polar orthorhombic ZrO2, uniaxial [001] strain of +1.6%, laterally clamped by r2SCAN0 => calculated smallest valence-to-conduction band gap at the same k-point 6.706 eV; vs experimental value: unstrained ZrO2 (monoclinic, P21/c): smallest direct gap = 5.3 eV (electron energy loss spectroscopy)
wurtzite CdTe (P63mc) by LDA => K0 47 GPa; vs experimental value: CdTe (cubic, F-43m): bulk modulus = 42.4 GPa (298 K)
SnSi3Ge4 (P-43m), biaxially strained by -1.5% in the (111) plane by GFN1-xTB (tight binding) => ΔE vs. the undeformed cell 4.717 meV per atom, mean in-plane stress (negative in compression) -2.108 GPa
LiAg2Cd (Fm-3m) by PBE => ΔEf -0.18 eV atom⁻¹
W4S3Se5 (Cm), biaxially strained by -0.75% in the (100) plane by GFN1-xTB (tight binding) => directional harmonic mean hole mass ⟨1/mh*⟩⁻¹ 0.767 m₀, ΔE vs. the undeformed cell 1.375 meV per atom, mean in-plane stress (negative in compression) -1.657 GPa
SnSiGe2 (R3m) by LAK => DOS near EF (about ±0.2 eV) 0.015 states/eV per atom
VHfCN (P4/mmm) by PBEsol => DOS near EF (about ±0.2 eV) 0.603 states/eV per atom, mean carrier speed at the Fermi energy 4.542 10⁵ m/s
Zn3TlCrO6 (R3m) by r2SCAN => maximum spin magnetic moment on a single atom 2.930 μB
SrSnO3 (Imma) by revPBE+D3 => lowest zone-center optical phonon frequency (negative if imaginary) 65.29 cm⁻¹
alpha-Li3Sb by HSE06 => calculated smallest valence-to-conduction band gap at the same k-point 2.506 eV; vs experimental value: Li3Sb (Fm-3m): smallest direct gap = 3.1 eV (film, optical)
LaCoGa4 (Pmma) by PBE => ΔEf -0.49 eV atom⁻¹
W3Mo5N8 (P-3m1), 12 GPa by vdW-DF-C09 => DOS near EF (about ±0.4 eV) 0.363 states/eV per atom
In2GaAlN4 (Cm) by r2SCAN+D3(BJ) (remark: doubtful: it includes the strain energy of another functional's geometry) => ΔEf -0.59 eV atom⁻¹
PtCu2NiSi4 (Pm) by PBE => density 7.421 g/cc, average nearest-neighbor distance 2.363 angstrom, unit-cell parameter a 5.331 angstrom, lattice parameter b 3.514 angstrom, c 5.891 angstrom, β (conventional cell) 90.68 degrees
Sn2SiGe7C10 (C2) by PBE => directional harmonic mean hole mass ⟨1/mh*⟩⁻¹ 0.360 m₀
Y2Sc3N5 (C2/m), +0.75% biaxial strain in the (001) plane by PBE => ΔE vs. the undeformed cell 1.551 meV per atom, mean in-plane stress (negative in compression) 2.914 GPa
Pd4Cu5Sn3 (P3m1) by PBEsol => DOS near EF (about ±0.4 eV) 0.343 states/eV per atom
Ni4MnAl3 (Im-3m) by PBE => net spin moment 0.50 μB/atom
KNi2In9 (P6/mmm), +1% biaxial strain in the (11-20) plane by PET-OMat-S (machine-learned potential) => ΔE vs. the undeformed cell 0.900 meV per atom, mean in-plane stress (negative in compression) 0.561 GPa
CeAl4 (I4/mmm) by RPBE => volume per atom 21.0 Å3/atom
PdAu (R-3m) by PBE => volume per atom 16.6 Å3/atom
LiNiO6I (P312) by HSEsol => calculated bandgap 2.78 eV
Na5CoSO2 (P4/mmm) by MACE-MPA-0 (machine-learned potential) => volume per atom 19.5 Å3/atom; vs experimental value: volume = 18.92 Å³/atom (diffraction)
Ca4PdO6 (R-3c), -3.6% biaxial strain in the (0001) plane, other dimensions held by LAK => calculated smallest valence-to-conduction band gap at the same k-point 2.276 eV
Si2O3H2 (R-3), uniaxial [0001] strain of +2.4%, laterally clamped by HSE06@PBE => calculated smallest valence-to-conduction band gap at the same k-point 8.304 eV
B2NP (P-6m2), at 3 GPa by LDA => volume per atom 11.8 Å3/atom
ZrNbN2 (Imma), -0.5% strain applied along the [100] axis by PBEsol => DOS near EF (about ±0.4 eV) 0.382 states/eV per atom, ΔE vs. the undeformed cell 0.340 meV per atom, uniaxial stress (tension positive) -1.893 GPa
PdNi (R-3m), +1% biaxial strain in the (0001) plane by PBEsol => unit-cell parameter a 2.683 angstrom, c 12.43 angstrom, density 10.62 g/cc, average nearest-neighbor distance 2.586 angstrom, shortest Pd–X distance (X in the first shell) 2.586 angstrom, largest Pd–ligand distance in the first coordination shell 2.683 angstrom
MgSn5O6 (P4mm), biaxially strained by +1.5% in the (001) plane by r2SCAN+D3(BJ) => volume per atom 17.6 Å3/atom
TaW4Nb3 (Cmmm), [001], [010] shear strain component = +4.5% by WC => calculated bandgap 0.00 eV
Mg2Hg3SeTe4 (Imm2), on the lattice of Cd2Hg3SeTe4 by PBE => calculated bandgap 0.45 eV
In2GaSb3 (Imm2), -3% strain applied along the [010] axis by PET-MAD-S 1.6 (machine-learned potential) => ΔE vs. the undeformed cell 6.143 meV per atom, uniaxial stress (tension positive) -1.964 GPa